Simulation summary

Calculations on Co$_4$Pd (Immm) with PET-OMat-S (machine-learned potential) yield a shear modulus (Hill average) of 82.40 GPa, a Young's modulus (Hill average) of 210.9 GPa, a Poisson's ratio (Hill average) of 0.280, a longitudinal speed of sound in a polycrystal of 5.307 km/s, a transverse speed of sound in a polycrystal of 2.933 km/s and an elastic Debye temperature of 426.6 K.
With PET-MAD-S 1.6 (machine-learned potential), we obtain for ZrTiSi$_2$ (Amm2) a shear modulus (Hill average) of 89.44 GPa, a Young's modulus (Hill average) of 219.9 GPa, a Poisson's ratio (Hill average) of 0.229, a longitudinal speed of sound in a polycrystal of 7.163 km/s, a transverse speed of sound in a polycrystal of 4.246 km/s and an elastic Debye temperature of 551.8 K.
Calculations on ZrVW (P4/nmm) with MACE-MPA-0 (machine-learned potential) yield a shear modulus (Hill average) of 28.62 GPa, a Young's modulus (Hill average) of 80.61 GPa, an elastic constant C11 of 247.7 GPa, an elastic constant C12 of 101.0 GPa, an elastic constant C13 of 118.6 GPa and an elastic constant C33 of 164.8 GPa.
Calculations on orthorhombic SnS (Pnma) (at 1.5 GPa) with GGA-PBEsol yield a shear modulus (Hill average) of 28.12 GPa, a Young's modulus (Hill average) of 70.55 GPa, a Poisson's ratio (Hill average) of 0.254, a longitudinal speed of sound in a polycrystal of 3.930 km/s and a transverse speed of sound in a polycrystal of 2.256 km/s. As measured, SnS (Pnma) at ambient pressure has a shear modulus of 23.11 GPa (polycrystal, 97% dense, ultrasonic speeds), a Young's modulus of 39.6 GPa (ultrasonic pulse echo), a Poisson's ratio of 0.251 (polycrystal, 97% dense, ultrasonic longitudinal and transverse speeds), a longitudinal speed of sound of 3715 m/s (ultrasonic pulse echo) and a transverse speed of sound of 1701 m/s, or 1.701 km/s (ultrasonic pulse echo).
Calculations on YPdAg$_4$ (F-43m) with MACE-MPA-0 (machine-learned potential) yield a shear modulus (Hill average) of 17.16 GPa, a Young's modulus (Hill average) of 48.50 GPa, an elastic constant C11 of 130.4 GPa, an elastic constant C12 of 73.93 GPa, an elastic constant C44 of 12.15 GPa and a Poisson's ratio (Hill average) of 0.413.
With MACE-MPA-0 (machine-learned potential), we obtain for La$_3$In$_2$Ga (P-3m1) a shear modulus (Hill average) of 16.43 GPa, a Young's modulus (Hill average) of 44.25 GPa, an elastic constant C11 of 77.89 GPa, an elastic constant C12 of 37.32 GPa, an elastic constant C13 of 27.67 GPa and an elastic constant C33 of 91.96 GPa.
With r²SCAN, we obtain for thortveitite-type Cd$_2$V$_2$O$_7$ a shear modulus (Hill average) of 29.68 GPa, a Young's modulus (Hill average) of 80.68 GPa, a Poisson's ratio (Hill average) of 0.359, a longitudinal speed of sound in a polycrystal of 5.376 km/s, a transverse speed of sound in a polycrystal of 2.522 km/s and an elastic Debye temperature of 349.1 K.
With PET-MAD-S 1.6+D3(BJ) (machine-learned potential), we obtain for MgPb$_2$I$_6$ (C2/m) a shear modulus (Hill average) of 6.78 GPa, a Young's modulus (Hill average) of 17.31 GPa and a Poisson's ratio (Hill average) of 0.276.
With MACE-MPA-0 (machine-learned potential), we obtain for CrNi$_5$ (Cmmm) a shear modulus (Hill average) of 106.0 GPa, a Young's modulus (Hill average) of 271.7 GPa, a Poisson's ratio (Hill average) of 0.282, a longitudinal speed of sound in a polycrystal of 6.354 km/s, a transverse speed of sound in a polycrystal of 3.501 km/s and an elastic Debye temperature of 521.4 K.
With MACE-MPA-0 (machine-learned potential), we obtain for Ba$_2$SiGe (Amm2) a shear modulus (Hill average) of 16.18 GPa, a Young's modulus (Hill average) of 41.05 GPa, a Poisson's ratio (Hill average) of 0.269, a longitudinal speed of sound in a polycrystal of 3.271 km/s, a transverse speed of sound in a polycrystal of 1.840 km/s and an elastic Debye temperature of 190.8 K.
Calculations on Sn$_3$GeSe$_8$ (P2/m) with r2SCAN+rVV10 yield a shear modulus (Hill average) of 20.04 GPa, a Young's modulus (Hill average) of 50.14 GPa and a Poisson's ratio (Hill average) of 0.251.
With PET-OMat-S (machine-learned potential), we obtain for CaZn$_2$Ag$_2$ (I4/mmm) a shear modulus (Hill average) of 8.95 GPa, a Young's modulus (Hill average) of 25.34 GPa, an elastic constant C11 of 52.59 GPa, an elastic constant C12 of 46.69 GPa, an elastic constant C13 of 56.87 GPa and an elastic constant C33 of 73.99 GPa.
With PET-OMAD-S (machine-learned potential), we obtain for Y$_4$In$_3$GaSe$_2$ (Pm) a shear modulus (Hill average) of 41.15 GPa, a Young's modulus (Hill average) of 102.7 GPa, a highest zone-centre vibration of the computed cell of 231.6 cm⁻¹, an energy of mixing from Y2Ga2Se and Y2In2Se in the R-3m structure of 9.394 meV/atom, a Poisson's ratio (Hill average) of 0.247 and a longitudinal speed of sound in a polycrystal of 4.372 km/s.
Calculations on Al$_4$PBiSb$_2$ (R3m) with PET-MAD-S 1.6 (machine-learned potential) yield a shear modulus (Hill average) of 30.53 GPa, a Young's modulus (Hill average) of 77.18 GPa, an elastic constant C11 of 97.17 GPa, an elastic constant C12 of 33.75 GPa, an elastic constant C13 of 28.93 GPa and an elastic constant C33 of 114.0 GPa.
Calculations on Cu$_2$ZnCl$_4$ (P-42m) with PET-OMat-S+D3(BJ) (machine-learned potential) yield a shear modulus (Hill average) of 10.77 GPa, a Young's modulus (Hill average) of 29.10 GPa, an elastic constant C11 of 40.56 GPa, an elastic constant C12 of 26.34 GPa, an elastic constant C13 of 29.59 GPa and an elastic constant C33 of 40.46 GPa.
With PET-OMAD-S (machine-learned potential), we obtain for Ti$_3$N$_4$ (C2/m) a shear modulus (Hill average) of 139.4 GPa, a Young's modulus (Hill average) of 342.9 GPa, a Poisson's ratio (Hill average) of 0.230, a longitudinal speed of sound in a polycrystal of 9.344 km/s, a transverse speed of sound in a polycrystal of 5.532 km/s and an elastic Debye temperature of 835.8 K.